Simulation summary

Sr3HfTi2O9 in Cmmm, -1% biaxial strain in the (001) plane by MACE-MPA-0 (machine-learned potential) → strain energy 2.959 meV/atom, average in-plane stress (tensile positive) -3.762 GPa
Ba2Sn in Pnma by PBE → unit-cell parameter a 8.831 Å, b-axis lattice constant 5.692 Å, unit cell dimension c 10.76 Å, mass per unit volume 4.833 g/cm^3, average nearest-neighbour interatomic distance 3.550 Å
Li2ZnOSe in P4/mmm by r2SCAN → hole eff. mass (directional harmonic avg.) 0.352 m_e
CuNi7C2 in P4/mmm by PET-OMat-S (machine-learned potential) → formation energy from the elements 0.2 eV per atom
E-phase TiNiSi, +2% biaxial strain in (001), no Poisson relaxation by r2SCAN → electronic DOS in a window of about ±0.4 eV centered on the Fermi energy 0.515 states/eV per atom
copper cobalt tin sulfide (Cu2CoSnS4) in C2 by PBE → maximum local spin moment 2.056 μ_B
tungsten disulfide (WS2), two-dimensional crystal, -0.75% in-plane biaxial strain by GFN1-xTB (tight binding) → calculated min. direct gap 2.294 eV
Ga2B3N3P2 in Cm by GLLB-SC → calculated min. direct gap 2.472 eV
Sr2ScNbO6 in P4/mmm by PBE → C33 273.8 GPa, C44 64.30 GPa, Voigt-Reuss-Hill Poisson ratio ν_VRH 0.260, longitudinal acoustic velocity (polycrystalline average) 7.237 km/s, S-wave velocity of the polycrystalline material 4.122 km/s, θD from the mean sound velocity 571.1 K
BiF3 in Pnma by PBEsol (remark: doubtful) → minimum first-shell distance around Bi 2.370 Å, distance from Bi to its farthest first-shell neighbor 2.489 Å
lanthanum tantalate (LaTaO4) in I-4m2, +0.5% strain applied along the [110] axis by PBEsol → average volume per atom 16 Å³/atom; vs observed: unstrained LaTaO4 (Cmc21): volume 13.63 Å³/atom (diffraction)
LiAlVO4 in Imma by PBE+U → formation energy from the elements -2.8 eV per atom
Sn3S4Se2, two-dimensional crystal, lattice parameters set to Mo3S4Se2 values by PBEsol → average nearest-neighbour interatomic distance 2.473 Å, thickness t measured between outermost atomic centres 9.100 Å, mean Sn-site bond distance (CN = 6) 2.791 Å
T2-MgAl2C2, biaxially strained by -1.2% in the (0001) plane by MACE-MPA-0+D3(BJ) (machine-learned potential) → average volume per atom 11 Å³/atom; vs observed: unstrained MgAl2C2 (P-3m1): volume 11.49 Å³/atom (298 K, diffraction)
PZT 50/50 (Pb2ZrTiO6) in P4mm by PBEsol → unit-cell parameter a 5.629 Å, unit cell dimension c 4.264 Å, mass per unit volume 7.982 g/cm^3, average nearest-neighbour interatomic distance 2.037 Å, minimum first-shell distance around O 1.753 Å, distance from O to its farthest first-shell neighbor 2.084 Å
TiV in Cmmm by PBE → average volume per atom 15 Å³/atom